Computed values

crystal & space group & system & expt. & theory & calculated electronic band gap [eV] \\
\hline
La$_2$Ni$_2$Se$_5$ & No. 62 & - & - & r2SCAN+rVV10 & 0.16 \\
ZrAs & Fm-3m & no spin & ZrAs (P63/mmc): band gap 0 eV (metallic, no gap) & r2SCAN+rVV10 & 0.00 \\
(NO2)Cu2F5 & C2/c & - & - & HSE06 & 3.50 \\
ZnO & No. 216 & - & band gap 3.27 eV (zinc blende) & r²SCAN & 1.12 \\
YRuGaSb$_3$ & No. 160 & - & - & r2SCAN+rVV10 & 0.00 \\
SrLaAlO$_4$ & No. 107 & - & - & r²SCAN & 3.53 \\
Sr$_3$MgAs$_6$O$_{18}$I$_2$ & No. 143 & - & - & HSE06 & 1.00 \\
K$_{18}$BiP$_5$ & No. 8 & - & - & HSE06 with spin-orbit coupling & 0.43 \\
Cu$_2$PF & No. 2 & ISPIN = 1 & - & r2SCAN+rVV10 & 0.00 \\
ZrRuO$_4$ & No. 109 & - & - & r2SCANh & 1.12 \\
FeCoAl$_4$ & No. 123 & - & - & r²SCAN & 0.00 \\
Rb$_7$InGe$_8$Te$_{12}$ & No. 146 & ISPIN = 1 & - & r2SCAN+rVV10 & 1.64 \\